Simulation summary

According to DFT (PBEsol), Lu2CoIn3 (P63/mmc, hexagonal) (+2.4% strain applied along the [0001] axis) has a density of states within about 0.4 eV of the Fermi level of 0.695 states/eV per atom, a spin polarisation near the Fermi level of 1.30 %, a largest spin moment on one atom of 0.278 μB, an energy relative to the unstrained cell of 5.311 meV/atom and a uniaxial stress, positive in tension of 3.472 GPa.
At the PBE+U level, NaMgCrF6 (P321, trigonal) shows a magnetic moment of 0.33 μB/atom.
According to DFT (PBE), ZrTi3Si8 (Amm2, orthorhombic) has a density of states within about 0.4 eV of the Fermi level of 0.290 states/eV per atom.
At the SevenNet-l3i5 (machine-learned potential) level, half-Heusler LiZnAs shows a shear modulus (Hill average) of 30.65 GPa, a Young's modulus (Hill average) of 77.05 GPa, an elastic constant C11 of 85.67 GPa, an elastic constant C12 of 36.45 GPa, an elastic constant C44 of 35.49 GPa and a Poisson's ratio (Hill average) of 0.257.
According to PET-OMat-S (machine-learned potential), ThSbTe (P4/nmm, tetragonal) has a shear modulus (Hill average) of 34.13 GPa, a Young's modulus (Hill average) of 88.03 GPa, an elastic constant C11 of 109.9 GPa, an elastic constant C12 of 65.86 GPa, an elastic constant C13 of 39.87 GPa and an elastic constant C33 of 118.2 GPa.
According to DFT (PBEsol), LiCa2ReO6 (Fm-3m, cubic) has a volume of 11.1 Å³/atom.
According to DFT (PBEsol), T-YTaO4 has a static dielectric constant of 24.4.
At the DFT (PBE) level, Ga5P3As2 (R3m, rhombohedral) (-1.2% isotropic strain within the (0001) plane) shows a lattice constant a of 3.912 Å, a lattice constant c of 48.76 Å, a density of 4.558 g/cm³, a mean distance to the nearest neighbour of 2.394 Å, a shortest distance from P to its first shell of neighbours of 2.381 Å and a longest distance from P to its first shell of neighbours of 2.392 Å.
According to PBE+D3(BJ), ZrSnS4 (P2/m, monoclinic) has a lowest optical phonon at the zone centre (negative if imaginary) of 38.99 cm⁻¹.
At the Stillinger-Weber (force field) level, Hg2Zn2S3Se (P3m1, trigonal) shows a volume of 23.1 Å³/atom.
At the r2SCAN meta-GGA level, BaCaZr2O6 (P4/mmm, tetragonal) shows a volume of 14.4 Å³/atom.
According to DFT (PBEsol), KScHf2O6 (Amm2, orthorhombic) (remark: doubtful) has an electron effective mass of 2.00 m_e.
At the PET-OMAD-S (machine-learned potential) level, Ti3WSi4 (Pm, monoclinic) (remark: without LO-TO splitting) shows a highest zone-center phonon of 461 cm-1.
According to DFT (PBE), WMoO6 (Amm2, orthorhombic) (ε = +3% along [010], all other strain components zero) (remark: doubtful) has a hole mass (harmonic mean over directions) of 1.768 m_e.
At the PET-MAD-S 1.6 (machine-learned potential) level, Li2InAlSe4 (I-4, tetragonal) shows a bulk modulus of 36 GPa.
At the DFT (PBEsol) level, alpha-Na2MgPb shows a lattice constant a of 5.091 Å, a lattice constant c of 10.09 Å, a density of 4.070 g/cm³ and a mean distance to the nearest neighbour of 3.132 Å. As measured, it has a = 5.11, c = 10.171 Å (293 K, diffraction).
According to DFT-LDA, GaN (P63/mmc, hexagonal) has a computed band gap of 1.48 eV. When GaN (phase not stated) is measured, the band gap is 3.27 eV (direct, Γ point, cubic form implied by X and L points).
At the DFT-LDA level, Cd3ZnTe4 (P-43m, cubic) shows a computed smallest direct gap of 0.510 eV.
At the CHGNet 0.3.0 (machine-learned potential) level, La2FeGaO6 (R-3) (remark: without LO-TO splitting) shows a highest zone-center phonon of 691 cm-1.
According to WC, CaAs2O6 (P-31m, trigonal) has an electron effective mass of 0.45 m_e.
According to PET-OMat-S (machine-learned potential), KYSTe (R3m, rhombohedral) has a formation energy of -1.63 eV/atom.
According to Stillinger-Weber (force field), Cd3HgZn2Se6 (P3m1, trigonal) (-0.75% isotropic strain within the (0001) plane) has a volume of 25.7 Å³/atom.
According to DFT (PBE), ZnSn3O4 (P4mm, tetragonal) (3 GPa) has a volume of 16.7 Å³/atom.
According to vdW-DF-cx, PdAu (R-3m, rhombohedral) (+1% isotropic strain within the (0001) plane) has a volume of 16.2 Å³/atom.
According to PET-OMat-S (machine-learned potential), La2FeAlO6 (P4/mmm, tetragonal) has a volume of 11.3 Å³/atom.
According to r2SCAN meta-GGA, Cd3F2Br4 (I4/mmm, tetragonal) has a shear modulus (Hill average) of 10.78 GPa, a Young's modulus (Hill average) of 29.00 GPa, an elastic constant C11 of 47.42 GPa, an elastic constant C12 of 21.95 GPa and an elastic constant C13 of 12.10 GPa.
According to DFT (PBEsol), β-quartz SiO2 (+2.4% isotropic strain within the (0001) plane) has a computed band gap of 5.45 eV. When unstrained SiO2 (phase not stated) is measured, the band gap is 9.0 eV (300 K).
At the DFT-LDA level, Cu2ZnGeSe4 (I-4, tetragonal) (-3% isotropic strain within the (100) plane) shows a volume of 20.2 Å³/atom. Measurements on unstrained Cu2ZnGeSe4 (I-42m) find a volume of 21.73 Å³/atom (diffraction).
At the DFT (PBEsol) level, NdIr3B2 (P6/mmm) shows a formation energy of -0.66 eV/atom.
According to DFT (PBE), YNb (R-3m, rhombohedral) has a density of states within about 0.2 eV of the Fermi level of 1.317 states/eV per atom, a mean Fermi velocity of 4.359 10⁵ m/s and an energy relative to the Cm structure of 190.8 meV/atom.
At the DFT-LDA level, beta-InSe (+1.6% isotropic strain within the (0001) plane) shows a volume of 28.6 Å³/atom.
According to SevenNet-l3i5 (machine-learned potential), cubic Mn3Ga (Fm-3m) (+0.5% biaxial strain in the (001) plane) (remark: not the ground state) has a volume of 12.1 Å³/atom.